DFT results

crystal	symmetry	measured	theory	average volume per atom [Å3/atom]
monoclinic Sc$_2$V$_6$O$_9$	C2/m, monoclinic	-	HSE06	11
trigonal Cd$_2$Ti$_4$N$_3$	P$\bar{3}$m1, trigonal	-	r2SCAN	13
rhombohedral YBiTe$_3$	R$\bar{3}$, rhombohedral	-	r²SCAN+rVV10	36
triclinic In$_{17}$Mo$_2$TcSbO$_{36}$	P1, triclinic	-	r2SCAN	12
hexagonal CaNb$_4$O$_{11}$	P6$_3$22, hexagonal	-	r2SCAN	13
tetragonal BaLaZr$_3$Os$_2$SnS	P4/nmm, tetragonal	-	r2SCAN	25
orthorhombic BiSb$_3$S$_6$	Pmc2$_1$, orthorhombic	-	r²SCAN+rVV10	25
TaSe2	P-3	TaSe2 (P63/mmc): volume 21.75 Å³/atom (diffraction)	r²SCAN+rVV10	23
orthorhombic Mn$_3$FeGe$_2$	Ibam, orthorhombic	-	r2SCAN	15
rhombohedral NiCr$_3$Ru$_4$(BO$_3$)$_8$	R$\bar{3}$, rhombohedral	-	r²SCAN+U	9
hexagonal TaRe$_4$N$_3$	P$\bar{6}$m2, hexagonal	-	r2SCAN	11
TiNb2MoC4	P21/m	-	r2SCAN	11